Simulation summary

At the PBEsol level, Br3LiPb (Pm-3m) shows a ρ_calc of 3.815 g/cc, a mean NN distance of 3.153 angstrom, an a-axis lattice constant of 5.824 angstrom and an avg. NN distance at the Li site (12 neighbors) of 4.118 angstrom.

At the B3PW91 level, Ga2In4SSe5 (P3m1) shows a calculated Eg of 1.5 eV.

According to optB86b-vdW, chalcopyrite AgInTe2 (remark: doubtful: it includes the strain energy of another functional's geometry) has an E_f of -0.2 eV per atom. Measurements on AgInTe2 (I-42d) find a formation enthalpy of -115 kJ/mol (at 298 K, by electromotive force measurements).

At the AM05 level, Ti2Mo2N3 (I4/mmm) shows a N(E) within ~0.2 eV of EF of 0.391 states/eV per atom.

At the PET-MAD-S 1.6 (machine-learned potential) level, Ca3Ga4Si2 (C2/m) (uniaxial [100] strain of +2%, laterally clamped) shows an E(ε) − E(0) of 2.318 meV atom⁻¹ and a σ_uniaxial (tensile > 0) of 1.648 GPa.

At the r2SCAN+rVV10 level, In2Pd6Sc (P-62m) shows an average volume per atom of 16 A^3/atom.

At the TPSS level, CdLiPS4 (I-4) shows an electron effective mass m* of 1.71 m_0.

At the PBEsol level, Co3Mn (P-6m2) (remark: doubtful) shows a calculated Eg of 0.0 eV.

At the PBEsol level, RbTlSc2Se4 (P-6m2) (remark: without LO-TO splitting) shows a maximum zone-center phonon frequency (no LO-TO splitting) of 287 1/cm.

According to r2SCAN+D3(BJ), Hf3PtS8 (P-3m1) has a calculated direct gap Eg,dir of 1.689 eV.

At the LDA level, CuO7Y4 (C2/m) shows a calculated Eg of 0.0 eV.

According to MACE-MPA-0 (machine-learned potential), Fe7LaO12 (Im-3) has a lowest optical phonon frequency at Γ (imaginary shown as negative) of -54.19 1/cm.

According to AFQMC, CsCl-type SSr has a bulk modulus of 59 GPa. Experiment gives SSr (Fm-3m) a bulk modulus of 58 GPa.

According to PBEsol+DMFT, hematophanite-type BrFe3O8Pb4 (P = 3 GPa) has a calculated Eg of 1.1 eV.

At the PET-OMAD-S (machine-learned potential) level, Bi4Cd3Cu4Pb (P-43m) shows a lowest optical phonon frequency at Γ (imaginary shown as negative) of 42.45 1/cm.

At the PET-OMAD-S (machine-learned potential) level, AlCuZr (P-62m) shows a lowest optical phonon frequency at Γ (imaginary shown as negative) of 139.1 1/cm.

At the rVV10 level, Br (Cmce) (P = 2 GPa) shows an electron effective mass m* of 1.16 m_0.

At the PBEsol level, Ag5Cu3 (I4mm) (-1% uniaxial strain along [100]) shows a N(E) within ~0.2 eV of EF of 0.253 states/eV per atom, an E(ε) − E(0) of 0.307 meV atom⁻¹ and a σ_uniaxial (tensile > 0) of -0.790 GPa.

According to DD-PBE0, CSe8Si3 (C2) has a calculated direct gap Eg,dir of 2.828 eV.

At the r2SCAN level, AlIn2Se4 (P-42_1m) shows an E_f of -0.7 eV per atom.

At the PBEsol level, AlCe2Rh3 (R-3m) shows a second-order elastic constant C33 of 273.7 GPa, a second-order elastic constant C44 of 16.63 GPa and a Poisson's ratio (Voigt–Reuss–Hill average) of 0.367.

According to PBEsol, 2H-AlCuO2 (under uniaxial strain of +0.8% in the [11-20] direction) has a calculated direct gap Eg,dir of 2.515 eV.

At the r2SCAN level, VAg8 (I4/mmm) (spins alternating (001) planes) shows a magnetic moment per atom of 0.0 μB per atom.

At the MACE-MPA-0+D3(BJ) (machine-learned potential) level, HfS6Sn2 (P-31m) shows an average volume per atom of 22 A^3/atom.